First-principles data

* KTlS₅ (#8): GGA-PBEsol (remark: without LO-TO splitting) ω_max(Γ) 470 1/cm
* HfNbAsP (P63mc): GGA-PBEsol stiffness matrix element C33 254.3 GPa, stiffness matrix element C44 142.3 GPa, νH 0.266, speed of sound (longitudinal, polycrystalline) 5.553 km s⁻¹, polycrystalline shear wave velocity 3.138 km s⁻¹, θD^el 400.4 K
* SrHgF₄ (#123), 1 + 1 superlattice: GGA-PBEsol ΔHf -2.69 eV/atom
* Ta₆PtSn (#200): SevenNet-0 (machine-learned potential) (remark: without LO-TO splitting) ω_max(Γ) 175 1/cm
* ordered Sr₀.₂₅Ca₀.₇₅O (#221), +2% biaxial strain in the (001) plane: r²SCAN+D3(BJ)-ATM E(ε) − E(0) 8.449 meV atom⁻¹, ⟨σ∥⟩ (tension positive) 4.409 GPa
* V₃In (#65): r²SCAN density 7.232 g/cc, mean nearest-neighbour distance 2.544 angstrom, lattice parameter a 3.210 angstrom, b-axis length 4.516 angstrom, length of lattice vector c 8.478 angstrom, average distance from the In site to its 14 nearest neighbors 3.000 angstrom
* Au₃Ag₂ (#12), +2.4% biaxial strain in the (001) plane: EAM (force field) atomic volume 17.0 Å³ per atom
* Ti₄RhPd (#123), -1% biaxial strain in the (001) plane: AM05 density of states N(E) averaged over approximately EF ± 0.2 eV 0.692 states/eV per atom, E(ε) − E(0) 1.842 meV atom⁻¹, ⟨σ∥⟩ (tension positive) -1.975 GPa
* Ti4CuZn (P4/mmm): MACE-MPA-0 (machine-learned potential) bulk modulus 124 GPa
* RuCuAl₂ (#160), on the lattice of AgCuAl2: HISS (remark: doubtful) mean magnitude of the group velocity on the Fermi surface 8.218 10⁵ m/s
* In₂GaAl₃N₆ (#156): HSE06 calculated minimum direct band gap 1.897 eV
* ordered Ba₀.₅Ca₀.₅N₆ (#6): HSEsol+SOC atomic volume 14.2 Å³ per atom
* AuPO₄ (gold(III) phosphate) (#82): GGA-PBEsol (remark: without LO-TO splitting) ω_max(Γ) 995 1/cm
* Zr₂Ni₄ZnAl (#164): BEEF-vdW density of states N(E) averaged over approximately EF ± 0.2 eV 0.719 states/eV per atom
* AgAlSiO₄ (#82): PET-OMAD-S (machine-learned potential) stiffness matrix element C44 37.94 GPa, νH 0.324, speed of sound (longitudinal, polycrystalline) 5.455 km s⁻¹, polycrystalline shear wave velocity 2.784 km s⁻¹, θD^el 392.1 K
* NiO (nickel oxide) (#166), -2.25% uniaxial strain along [11-20], other dimensions held: GGA-PBEsol magnetic moment per atom 0.00 μ_B/atom
* CoSb₂ (cobalt diantimonide) (#140): GGA-PBEsol ΔHf 0.07 eV/atom [observed: CoSb2 (P21/c): formation enthalpy -54 kJ/mol (298 K)]
* ScRuNiZn (#47): PBEsol+DMFT largest screened d-shell local moment in the paramagnetic phase 0.113 μ_B, max. instantaneous d moment 1.392 μ_B, quasiparticle mass enhancement 1.190
* CaAgSeI (R-3m), on the lattice of CaAgTeI: HSE06+D3 softest optical mode frequency at q = 0 (negative if unstable) 21.64 1/cm
* K₂ZnCdSTe₂ (#8): GGA-PBEsol softest optical mode frequency at q = 0 (negative if unstable) 34.94 1/cm, ⟨ε∞⟩ 5.996, static refractive index n(0) averaged over directions 2.449
* HfSnSe2Te2 (P-3m1): optB88-vdW (remark: without LO-TO splitting) ω_max(Γ) 198 1/cm
* ScCoAl₅ (#123): r²SCAN density of states N(E) averaged over approximately EF ± 0.2 eV 0.296 states/eV per atom
* MnV₂O₄ (#227): TASK (remark: not the ground state) density of states N(E) averaged over approximately EF ± 0.4 eV 0.649 states/eV per atom, spin polarization near the Fermi level 100 %, largest local spin magnetic moment μ_spin 4.531 μ_B [observed: ordered moment 4.2 μB (for Mn, roughly, at 5 K, by neutron diffraction, on a powder)]
* Ag2CuAl (P4mm): GGA-PBEsol stiffness matrix element C13 118.6 GPa, stiffness matrix element C33 135.9 GPa, stiffness matrix element C44 75.22 GPa, orientationally averaged unscreened plasma frequency 7.751 eV, Drude ħω_p (ab-plane component) 7.928 eV, c-axis unscreened plasma energy 7.384 eV
* AlGaSe₃ (#9): SevenNet-l3i5 (machine-learned potential) ΔHf -0.71 eV/atom
* PtTiNb₂S₈ (#156), +1.2% biaxial strain in the (0001) plane: r²SCAN+D3(BJ) (remark: without LO-TO splitting) ω_max(Γ) 392 1/cm
* La₂Cr₂O₃Se₂ (#139), on the lattice of La2Cr2O3S2: LAK magnetic moment per atom 0.89 μ_B/atom
* Hg₂Zn₃S₃Se₂ (#160): GGA-PBEsol bulk modulus 63 GPa
* Cs2K2OAt2 (I4/mmm): r²SCAN ⟨ε∞⟩ 3.084, static refractive index n(0) averaged over directions 1.756
* AgCd₂AlTe₄ (#121), at 1.5 GPa: PET-MAD-S 1.6+D3(BJ) (machine-learned potential) (remark: without LO-TO splitting) ω_max(Γ) 314 1/cm
* KTe (dipotassium ditelluride) (#55): HSE06 calculated E_gap 1.47 eV
* beta-PbO2 (P42/mnm), +1.2% biaxial strain in the (100) plane: LDA softest optical mode frequency at q = 0 (negative if unstable) 52.03 1/cm